First-principles data

HSEsol predicts that c-boron phosphide has a volume per atom of 11 Å³ per atom. As measured, it has a volume of 11.77 Å³/atom (diffraction).